DFT results

[DFT-LDA] NaCl-type ZrP, neutral zirconium monovacancy (VZr), 32-atom host supercell: DOS within ~0.4 eV of E_F = 0.448 states/eV per atom
[GGA-PBE] Cd2SSe (R3m, No. 160), (11-20) facet, 6.4-Å-thick slab: surface formation energy = 0.3 J/m^2
[HSE] graphite (C) (P6_3/mmc, No. 194), 2D sheet, thickness of 5 layers: WF = 4.4 eV [observed: C (P63/mmc): work function 4.8 eV (film, 7 layers, Kelvin probe force microscopy in ultra-high vacuum)]
[r²SCAN] Mg3ZnO4 (Cmmm, No. 65): lattice constant a = 5.959 angstrom, lattice parameter b = 8.430 angstrom, lattice constant c = 2.985 angstrom
[r²SCAN] Sc2Nb2AuAg (Cm, No. 8), (010) facet, 6.1-Å-thick slab: DOS within ~0.2 eV of E_F = 0.733 states/eV per atom
[PET-OMat-S (machine-learned potential)] FeB-type TiSi (Pnma, No. 62), (001) facet, 7.5-Å-thick slab: surface formation energy = 2.3 J/m^2
[GGA-PBEsol] SnBiSbS4, substitutional arsenic impurity at the sulfur site (AsS) (next to 3 Sb and 3 Sn) in a sheet, substituted fraction x = 1/16: WF = 5.7 eV
[GGA-PBEsol] Ti2CN (R-3m, No. 166): theoretical electronic band gap = 0.0 eV
[PBE+D3(BJ)] HfVSe4 (P2/m), sheet, 2 layers: WF = 5.4 eV
[HSE] Na3OBr (Pm-3m), Te substituting for Br, 1 in 8: theoretical largest energy gap near the Fermi level = 2.599 eV, theoretical E_LUMO − E_HOMO = 0.369 eV, total magnetization of the cell = 1 μ_B, maximum site-projected spin moment = 0.250 μ_B
[SevenNet-0 (machine-learned potential)] MgCd2Zn3O6 (P31m, No. 157): polycrystalline shear wave velocity = 2.430 km/s, elastic Debye temperature θ_D = 340.0 K
[HSEsol] CaMgS2 (R-3m, No. 166), (10-10) facet, 4.5-Å-thick slab: theoretical smallest valence-to-conduction band gap at the same k-point = 3.120 eV